Simulation summary

Pb4TeSe3 in R3m; PET-MAD-S 1.6 (machine-learned potential); atomic volume 31.8 Å^3/atom
TiO2, (001) film, about 9 Å thick, with Se for the outermost O; PBE; E_vac − E_F 5.25 eV
SnF2 in Fm-3m; MS2; theoretical band gap 3.19 eV
NbSbO5 in Cmc21; r²SCAN (remark: doubtful: it includes the strain energy of another functional's geometry); ΔE_mix vs. Cmcm Sb2O5 and Cmcm Nb2O5 16.55 meV/atom
(100)-oriented FeMoSi2 surface in P2_1, 14.0 Å thin film; PET-OMat-S (machine-learned potential); surface energy per unit area 2.59 J m-2
MoRuNi in C2/m; PBEsol; atomic volume 13.1 Å^3/atom
CdCl2 in R-3m, free-standing 2D crystal, 3-layer; HSE06@PBE; theoretical E_g (direct) 4.943 eV; vs expt.: bulk CdCl2 (R-3m): band gap 6.4 eV (single crystal, near-normal-incidence reflectance)
TiTaRe2 in Fm-3m, neutral Ti-on-Ta antisite, 32-atom cell; LDA; density of states within about 0.4 eV of the Fermi energy 0.572 states/eV per atom
(11-20)-oriented Cd2STe surface in R3m, 6.7 Å thin film; rSCAN (remark: doubtful: it includes the strain energy of another functional's geometry); surface energy per unit area 0.30 J m-2
Sr4In2PN in Amm2; PET-OMat-S (machine-learned potential); atomic volume 30.7 Å^3/atom
γ-TiCu in P4/nmm; PBE; atomic volume 14.4 Å^3/atom; vs expt.: volume 14.22 Å³/atom (diffraction)
Si2GeSn in P3m1, bismuth atom occupying a germanium lattice site, 1 in every 9 substituted; LDA (remark: doubtful: it includes the strain energy of another functional's geometry); substitution energy E_sub 1.20 eV
KRb3Ni2O4 in Amm2; PBE; formation energy from the elements -1.14 eV atom⁻¹
Zr2CS MAX phase in P63/mmc, N substituting for C, 1 in 8; SevenNet-0 (machine-learned potential); substitution energy E_sub -1.12 eV
Mo4Ag in Fmmm; PBE; atomic volume 16.2 Å^3/atom
(010)-oriented Li2GaAlO4 surface in C2/m, 4.3 Å thin film; PBE; ionization energy 5.32 eV
Na2TaNbO6 in C2, neutral niobium self-interstitial, 30 atoms/cell; r²SCAN; maximum host-atom displacement Δr_max 2.692 Å
HfSnS2Se2 in Pm, La substituting for Hf, 1 in 4; PBE+D3(BJ); substitution energy E_sub -0.05 eV
SrHfRu2Ge2 in Pmn21, (100) surface, 6.6 Å film; PBE; surface energy per unit area 1.12 J m-2
Fe3CoNi2 in Pmmm; PET-OMat-S (machine-learned potential); formation energy from the elements -0.02 eV atom⁻¹
(010)-oriented HfZrWN3 surface in Imm2, 8.9 Å thin film; LDA; E_vac − E_F 2.82 eV
(11-20)-oriented In3NPAs surface in P3m1, 6.0 Å thin film; r²SCAN+rVV10 (remark: doubtful: it includes the strain energy of another functional's geometry); surface energy per unit area 0.70 J m-2
Cd3SSeTe in Cm; Stillinger-Weber (force field) (remark: without LO-TO splitting); maximum zone-center phonon frequency (no LO-TO splitting) 354 cm^-1
Nb4VSe8 in P6_3/mmc, iodine atom occupying a selenium lattice site (3-fold site), 1 in every 16 substituted; r²SCAN; density of states within about 0.4 eV of the Fermi energy 0.303 states/eV per atom; spin polarization near the Fermi level 22.29 %; net spin magnetic moment per cell 3.839 μ_B; maximum local spin moment 1.999 μ_B